First-principles data

TM run on Ti4Fe3Pd [P4/mmm, tetragonal] finished: DOS near EF (about ±0.4 eV) = 0.799 states/eV per atom, DOS spin polarization near EF = 25.33 %, largest single-site spin moment (m_max) = 1.073 μ_B
r²SCAN+rVV10 run on YbNiAl [P-62m], (10-10) surface, 11.4 Å film (remark: doubtful) finished: DOS near EF (about ±0.2 eV) = 1.626 states/eV per atom
r²SCAN+D4 run on Mg2Al3B10 [P6/mmm], Ag substituting for Mg, 12.5% Ag (remark: doubtful: differences from other cells or methods may come from unequal k-meshes, smearings or other settings) finished: DOS near EF (about ±0.4 eV) = 0.106 states/eV per atom
PET-OMat-S (machine-learned potential) run on MnCo2Si [P4/mmm, tetragonal], neutral missing cobalt atom, 32-atom cell, from the pure elements finished: formation energy = 1.35 eV
HSE06 hybrid DFT run on ordered Ba0.25Sr0.75S [P4/mmm, tetragonal], neutral missing strontium atom (site 1 of 2), 32-atom cell, from the pure elements (remark: doubtful: it includes the strain energy of another functional's geometry) finished: formation energy = 8.53 eV
HSE03 run on ZrIrSn [P-62c], Mn substituting for Ir (10-fold site), 1 in 12 finished: DOS near EF (about ±0.4 eV) = 0.320 states/eV per atom
GGA-PBEsol run on (1 1 0) TiTaMoAl surface [P4mm, tetragonal], 9.2 Å film finished: WF = 4.87 eV
HSE06 hybrid DFT run on ordered HfAs0.5P0.5 [R3m, rhombohedral], neutral missing arsenic atom, 52-atom cell, from the pure elements (remark: doubtful: it includes the strain energy of another functional's geometry) finished: formation energy = 4.11 eV
HISS+SOC run on ScNbO4 [C2/m], (110) surface, 7.4 Å film finished: VBM depth below vacuum = 8.69 eV
HSE06 hybrid DFT run on (1 0 0) WPd3 surface [I4/mmm, tetragonal], 7.7 Å film (remark: doubtful: it includes the strain energy of another functional's geometry) finished: surface energy γ = 2.14 J/m^2
GGA-PBEsol run on InAl5P4Sb2 [P3m1, trigonal] finished: DOS near EF (about ±0.4 eV) = 0.122 states/eV per atom
HISS run on Ca2SCl2 [P-3m1, trigonal] finished: directionally averaged hole effective mass (harmonic mean) = 1.006 m_e
r2SCAN meta-GGA run on La2Cu4Zn3Ga [P-4m2, tetragonal] finished: a-axis lattice constant = 4.362 Å, unit-cell parameter c = 9.544 Å
GGA-PBEsol run on Au5Ag4Zn4 [P-1, triclinic] (remark: doubtful) finished: DOS near EF (about ±0.4 eV) = 0.302 states/eV per atom
HISS run on HfNbRh6 [P-6m2, hexagonal] finished: DOS near EF (about ±0.4 eV) = 0.585 states/eV per atom
B3PW91 run on KCrS2 [R3m, rhombohedral] finished: computed maximum gap around the Fermi energy = 2.710 eV, computed electronic gap between occupied and empty levels = 2.710 eV, largest single-site spin moment (m_max) = 3.073 μ_B [experiment: KCrS2 (R-3m): ordered moment = 3.04 μB (powder, for Cr, neutron diffraction)]
DD-RSH-CAM run on BiSO [I4/mmm, tetragonal] finished: computed maximum gap around the Fermi energy = 1.102 eV, computed electronic gap between occupied and empty levels = 1.102 eV
PET-OMAD-S (machine-learned potential) run on Y5Ir3 [Cc], Lu substituting for Y (5-fold site), 1 in 20 finished: ΔE_sub = -0.04 eV
MACE-MPA-0 (machine-learned potential) run on Ba2SrV3O9 [P-3m1, trigonal] (remark: doubtful: the cell and its end members may not have kept one structure) finished: alloy formation enthalpy from the Pm-3m parent compounds BaVO3 and SrVO3 = 3.262 meV/atom
r²SCAN+SOC run on TaMo3C2N2 [P-6m2, hexagonal] finished: DOS near EF (about ±0.4 eV) = 0.248 states/eV per atom
HSE06 hybrid DFT run on (1 0 0) CeCoGe3 surface [I4mm, tetragonal], 10.6 Å film (remark: doubtful: it includes the strain energy of another functional's geometry) finished: surface energy γ = 1.11 J/m^2
GGA-PBEsol run on ScInSe2 [R-3m, rhombohedral] finished: mean atomic volume = 24.2 Å³ per atom
r2SCAN meta-GGA run on Ba2CuAsO [P21/m, monoclinic] finished: formation energy per atom = -1.59 eV/atom
r2SCAN meta-GGA run on Cu3AsS4 [P-43m, cubic], scandium-on-arsenic substitution, 1 in 4 finished: a-axis lattice constant = 5.274 Å, average distance from the dopant site to its 4 nearest neighbors = 2.459 Å, ΔV_atom/V_atom = 1.035 %
HSE06 hybrid DFT run on (0 1 0) ordered In0.75Ga0.25P0.75Sb0.25 surface [Amm2, orthorhombic], 8.4 Å film finished: electron affinity = 4.00 eV
DD-RSH-CAM run on SrPb2Ti3O9 [Pm], Zr substituting for Ti (site 2 of 3), 1 in 6 finished: computed maximum gap around the Fermi energy = 4.276 eV, computed electronic gap between occupied and empty levels = 4.276 eV
HISS run on Ni2Al5, slab cut parallel to the (001) plane, about 10 Å thick, with In for the outermost Al finished: computed E_gap = 0.00 eV
PET-OMat-S+D3(BJ) (machine-learned potential) run on SbTe [P-3m1, trigonal], sulfur-on-tellurium substitution (site 2 of 3), 1 in 24 finished: ΔE_sub = -0.17 eV
HSE06 hybrid DFT run on La4SbTe7 [P-4m2, tetragonal], neutral missing tellurium atom (site 3 of 5), 24-atom cell finished: DOS near EF (about ±0.4 eV) = 0.135 states/eV per atom
r²SCAN+SOC run on (1 1 0) Ir2ZnAl surface [Fm-3m, cubic], 12.7 Å film finished: surface energy γ = 2.30 J/m^2
r²SCAN+rVV10 run on Cs4AuHCl2 [P2/m] finished: computed maximum gap around the Fermi energy = 2.635 eV, computed electronic gap between occupied and empty levels = 2.635 eV
MVS run on Pt2AuSn4, slab cut parallel to the (0001) plane, about 9 Å thick (on the ordered crystal's own axes), with Si for the outermost Sn finished: WF = 4.92 eV